Calculated properties

InB<sub>4</sub>PSb<sub>2</sub>As<sub>2</sub> (P1) was studied in r2SCAN+rVV10, where its calculated band gap equals 0.99 eV.

Within HSE, magnesium cyanamide (R-3m) is found to have a calculated band gap of 5.05 eV.

Within optB88-vdW, BaAgSi<sub>3</sub> (I4mm) is found to have a calculated band gap of 0.00 eV.

Within HSE, Ca<sub>4</sub>N<sub>2</sub>BrI (R-3m) is found to have a calculated band gap of 3.44 eV.

Ba<sub>2</sub>ZrS<sub>2</sub>Te<sub>2</sub> (I4/mmm) was studied in revM06, where its calculated band gap equals 2.04 eV.

K<sub>2</sub>Ba<sub>2</sub>BiSb (P-4m2) (1:1 superlattice) was studied in HSE, where its calculated band gap equals 1.43 eV.

Within LDA (VWN), NbTa<sub>2</sub>Mo<sub>3</sub> (Cmm2) is found to have a calculated band gap of 0.00 eV.

Within r2SCAN+D3(BJ), La2H2ClI3 (P3m1) is found to have a calculated band gap of 3.48 eV.

Sr<sub>3</sub>SSe<sub>2</sub> (P-3m1) (P = 0.5 GPa) was studied in HSE, where its calculated band gap equals 3.13 eV.

Within OFR2, Ge2STe (R3m) (at 2 GPa) is found to have a calculated band gap of 0.48 eV.

InAl<sub>3</sub>P<sub>2</sub>Sb<sub>2</sub> (Cm) (+0.75% [010]/[001] shear strain) was studied in HSE, where its calculated band gap equals 1.32 eV.

Within LDA, InBiO4 (Cmmm) (+0.75% biaxial strain in the (001) plane) is found to have a calculated band gap of 0.00 eV.

LiAgC<sub>2</sub> (P-6m2) was studied in HSE, where its calculated band gap equals 2.42 eV.

Within LDA, Cs<sub>2</sub>ScAlTe<sub>4</sub> (C2) (under biaxial strain of +1% in the (001) plane) is found to have a calculated band gap of 1.79 eV.

Li2AgPO4 (I-42m) was studied in PBEsol+D3(BJ), where its calculated band gap equals 2.10 eV.

Within GGA-PBEsol, tantalum mononitride (Cmcm) is found to have a calculated band gap of 0.00 eV. Experimentally, TaN (ε, hexagonal B35) has a band gap of 0 eV (a metal, no gap).

Within HISS+SOC, NbRuIr<sub>2</sub> (P4/mmm) is found to have a calculated band gap of 0.00 eV.

Within LDA (VWN), MgCdSSe (Pmm2) (under biaxial strain of +1.6% in the (010) plane) is found to have a calculated band gap of 1.39 eV.

Zn<sub>2</sub>SnS<sub>4</sub> (I-4) was studied in RS-DDH, where its calculated band gap equals 2.79 eV.

ordered ZnS<sub>0.8</sub>Te<sub>0.2</sub> (R3m) (P = 1.5 GPa) was studied in GW (G0W0@r2SCAN), where its calculated band gap equals 1.46 eV.

Within HSE, YCuOSe (P4/nmm) (P = 5 GPa) is found to have a calculated band gap of 2.65 eV. When YCuOSe (P4/nmm) at ambient pressure is measured, the optical gap is 2.58 eV (polycrystal, bulk sample).

Within r²SCAN, BaAu2Ga2 (I4/mmm) (+0.75% uniaxial strain along [001]) is found to have a calculated band gap of 0.00 eV.

Within r²SCAN, In2ICl (C2/m) (remark: doubtful: it relaxed to a cell whose proportions differ from the given one's by over 8%) is found to have a calculated band gap of 0.08 eV.

tripotassium vanadate (I-42m) (+2% (001) biaxial strain, out-of-plane dimension fixed) was studied in r²SCAN, where its calculated band gap equals 4.05 eV.

ordered Ga<sub>0.375</sub>Al<sub>0.625</sub> (Cmmm) was studied in HSE (remark: doubtful: it relaxed to a cell whose proportions differ from the given one's by over 8%), where its calculated band gap equals 0.00 eV.

HfTi<sub>2</sub>Os<sub>3</sub>Al<sub>6</sub> (Imm2) was studied in AM05, where its calculated band gap equals 0.21 eV.

Y<sub>2</sub>Sc<sub>2</sub>Si<sub>2</sub>N (I4/mmm) was studied in HISS, where its calculated band gap equals 0.00 eV.

Within OFR2, PtZn<sub>3</sub> (P6<sub>3</sub>/mmc) is found to have a calculated band gap of 0.00 eV.

Within r2SCAN-L, ferrous sulfide (P4/nmm) is found to have a calculated band gap of 0.00 eV. As measured, FeS (hexagonal troilite, P-62c) has a band gap of 0.04 eV.

Within LDA, V<sub>2</sub>Ir<sub>3</sub>Mg (P4/mmm) is found to have a calculated band gap of 0.00 eV.

Within GGA-PBEsol, ordered PbGe<sub>0.25</sub>Sn<sub>0.75</sub> (Amm2) (-2.4% (010) biaxial strain, out-of-plane dimension fixed) is found to have a calculated band gap of 0.00 eV.

BeTe (F-43m) was studied in HSE12s, where its calculated band gap equals 2.67 eV. Measurements on it find a band gap of 2.8 eV (indirect).